Simulation summary

Al2As3Ga4Sb3 (space group P-4m2) by PET-OMat-S (machine-learned potential) (remark: without LO-TO splitting) => ω_max(Γ) 343 cm⁻¹
Ga3Hf2Ir3Mg3Ti (space group Imm2), +2.4% isotropic strain within the (001) plane by r2SCAN => εs 35
CaO (space group P6_3/mmc), +1.5% isotropic strain within the (0001) plane by mTASK => calculated minimum vertical band gap 5.660 eV [measured: unstrained CaO (Fm-3m): smallest direct gap 7.08 eV (assigned to Γ though others put the least direct gap at X, at an unstated temperature)]
Ir7NiTa4 (space group C2/m), +2% isotropic strain within the (001) plane by PET-OMat-S (machine-learned potential) (remark: without LO-TO splitting) => ω_max(Γ) 186 cm⁻¹
Al2CuMo (space group Pmmm) by r2SCAN => electronic DOS in a window of about ±0.2 eV centered on the Fermi energy 0.502 states/eV per atom, ⟨vF⟩ 5.457 10⁵ m/s, Drude plasma energy ħω_p averaged over directions 5.710 eV, product of resistivity and electron mean free path, averaged over directions 9.318 10⁻¹⁶ Ω m²
AlB2-type CrB2 (space group P6/mmm) by r2SCAN+SOC => electronic DOS in a window of about ±0.2 eV centered on the Fermi energy 0.400 states/eV per atom, maximum atom-resolved spin moment 2.163 μB, maximum absolute local orbital moment 0.010 μB [measured: ordered moment 0.5 μB (hexagonal C32 (AlB2-type), single crystal, for Cr, neutron scattering)]
AlCaSr2 (space group P4mm) by SevenNet-0 (machine-learned potential) (remark: doubtful: it relaxed to a cell whose proportions differ from the given one's by over 8%) => formation energy per atom -0.1 eV/atom
CrGeS2 (space group R-3m) by PBEsol (remark: not the ground state) => atomic volume 19 Å³ per atom
BeO (space group P4_2/mnm), [110] axis strained uniaxially by +2% by PET-MAD-S 1.6 (machine-learned potential) => atomic volume 7 Å³ per atom [measured: unstrained BeO (P42/mnm): volume 6.97 Å³/atom (diffraction)]
CoPt2Si6 (space group P-3m1) by r2SCAN => phonon resistivity ρph perpendicular to c at T = 300 K 12.02 micro-ohm cm, phonon contribution to the c-axis resistivity at 300 K 18.89 micro-ohm cm, electron-phonon coupling parameter 0.284, 300 K electron mean free path 15.48 nm
OPb (space group Pnma), (100)-plane biaxial strain: -3%, cell clamped out of plane by HSE06 => calculated minimum vertical band gap 2.566 eV [measured: unstrained OPb (P4/nmm): smallest direct gap 2.84 eV (300 K, optical absorption)]
ordered Hf0.5Zr0.5S1.5Te0.5 (space group Cm), -0.75% isotropic strain within the (100) plane by vdW-DF2 => atomic volume 28 Å³ per atom
TaW2Mo (space group Immm), at 4 GPa by HISS => calculated E_gap 0.0 eV
Al3As2Ga3P4 (space group P3m1) by MS2 (remark: doubtful: it includes the strain energy of another functional's geometry) => formation energy per atom -0.5 eV/atom
InCuTe2 (space group P-421m), on the lattice of ScCuTe2 by TPSS => electronic DOS in a window of about ±0.4 eV centered on the Fermi energy 0.497 states/eV per atom
C2I4S2 (space group P2_1/c) by LDA => CBM effective mass 0.55 m_0
Ca2Ga3Si (space group Cm) by PET-OMAD-S (machine-learned potential) => lowest optical phonon frequency at Γ (imaginary shown as negative) 95.50 cm⁻¹
Br2I2OW (space group C2/m) by rMS-RPBEl => electronic DOS in a window of about ±0.2 eV centered on the Fermi energy 0.105 states/eV per atom
Co3Fe2Sn (space group P-3m1) by PBEsol => formation energy per atom 0.0 eV/atom
PtRu7 (space group Fmm2) by PBEsol => Debye temperature (elastic) 515.4 K
In2SSe2 (space group Imm2) by r2SCAN => lowest optical phonon frequency at Γ (imaginary shown as negative) 55.61 cm⁻¹
AlMnW (space group I4mm) by HSE06 => electronic DOS in a window of about ±0.2 eV centered on the Fermi energy 0.327 states/eV per atom, ⟨vF⟩ 3.892 10⁵ m/s, G_VRH 127.5 GPa, Hill-averaged Young's modulus 321.9 GPa, elastic stiffness c11 411.6 GPa, elastic stiffness c12 126.3 GPa
ordered Ga0.5Al0.5N (space group P3m1), P = 9 GPa by LDA => harmonic mean of the directional hole effective masses 0.771 m_0
AsBa2F2SbZn2 (space group P4mm) by r2SCAN (remark: doubtful: the k-mesh, or the interpolation on it, may be too coarse) => lowest optical phonon frequency at Γ (imaginary shown as negative) -52.42 cm⁻¹
Se7TaY3 (space group Cmcm) by PBEsol => Debye temperature (elastic) 235.0 K
β-Sn (space group I41/amd), +1% uniaxial strain along [100] by WC => electronic DOS in a window of about ±0.2 eV centered on the Fermi energy 0.486 states/eV per atom, ⟨vF⟩ 12.46 10⁵ m/s
CuNi2Sn (space group I4/mmm), -1% isotropic strain within the (001) plane by r2SCAN => atomic volume 13 Å³ per atom [measured: unstrained CuNi2Sn (Fm-3m): volume 13.05 Å³/atom (diffraction)]
AlBCu2Se4 (space group I-4), +3% [001] uniaxial strain, lateral dimensions fixed by GW (G0W0 from r2SCAN) => calculated E_gap 2.1 eV
GeRhY2 (space group Amm2) by r2SCAN+rVV10 => electronic DOS in a window of about ±0.2 eV centered on the Fermi energy 0.656 states/eV per atom, ⟨vF⟩ 3.322 10⁵ m/s
ordered In0.5Ga1.5NAs (space group R3m) by r2SCAN => ρ 5.832 g/cm^3, mean nearest-neighbour distance 2.168 Å, lattice parameter along the a axis 3.638 Å, lattice constant c 37.41 Å, average N-site bond length (4 nearest neighbors) 2.134 Å
Ga3AlP3Sb (space group R3m) by r2SCAN => atomic volume 22 Å³ per atom
CaCuS3Y (space group C2/m) by r2SCAN (remark: without LO-TO splitting) => ω_max(Γ) 312 cm⁻¹